In experiments on AgCuS (Pmc21), the volume is 17.58 Å³/atom (13 K, diffraction). With PET-OMAD-S (machine-learned potential), we obtain for orthorhombic AgCuS (Pnma) a mean atomic volume of 16.8 A^3/atom.

With MACE-MPA-0 (machine-learned potential), we obtain for cubic MnSe2 (Pa-3) ((001) plane strained biaxially by +1%) (remark: not the ground state) a mean atomic volume of 19.3 A^3/atom.

With MACE-MPA-0 (machine-learned potential), we obtain for hexagonal W2Mn3Si (P63/mmc) (under uniaxial strain of -1.2% in the [0001] direction) a mean atomic volume of 12.4 A^3/atom.

In the lab, Lu2O3 (I213) shows a volume of 13.94 Å³/atom (diffraction). Calculations on tetragonal Lu2O3 (P-4m2) with r2SCAN meta-GGA yield a mean atomic volume of 14.6 A^3/atom.

As measured, Al (Fm-3m) at ambient pressure has a volume of 16.60 Å³/atom (diffraction). With rSCAN, we obtain for dhcp Al (P63/mmc) (at 3 GPa) a mean atomic volume of 15.6 A^3/atom.

With GGA-PBEsol, we obtain for trigonal In2GaN3 (P3m1) a mean atomic volume of 14.1 A^3/atom.

In experiments on AgSbS2 (C2/c), the volume is 23.17 Å³/atom (diffraction). With GGA-PBEsol, we obtain for AgSbS2 (Pmmm) a mean atomic volume of 23.7 A^3/atom.

Calculations on rhombohedral ordered Sn0.25Si0.25Ge0.5 (R3m) with GGA-PBE yield a mean atomic volume of 26.1 A^3/atom.

With PBE+U, we obtain for tetragonal AgCuCrF6 (P42nm) a mean atomic volume of 13.4 A^3/atom.

In the lab, CaFeO2 (P4/mmm) shows a volume of 12.69 Å³/atom (diffraction). With PW91+U, we obtain for infinite-layer CaFeO2 (P4/mmm) (remark: doubtful) a mean atomic volume of 12.8 A^3/atom.

Calculations on Cd2Zn8S8TeSe (Pm) (+1.5% uniaxial strain along [100]) with GGA-PBEsol yield a mean atomic volume of 21.6 A^3/atom.

With r2SCAN meta-GGA, we obtain for orthorhombic NaLaHf2O6 (Cmmm) a mean atomic volume of 13.4 A^3/atom.

With r2SCAN meta-GGA, we obtain for Na2La2Si3O10 (I4/mmm) (-0.8% biaxial strain in the (001) plane) a mean atomic volume of 10.7 A^3/atom.

With EAM (force field), we obtain for Ni4MgPb (P-6m2) (at 10 GPa) a mean atomic volume of 15.2 A^3/atom.

Calculations on monoclinic Ta2VNb3C6 (C2/m) with GGA-PBEsol yield a mean atomic volume of 10.7 A^3/atom.

Calculations on Mg3Al2N4 (C2/c) (-1.5% uniaxial strain along [001]) with GGA-PBE yield a mean atomic volume of 11.0 A^3/atom.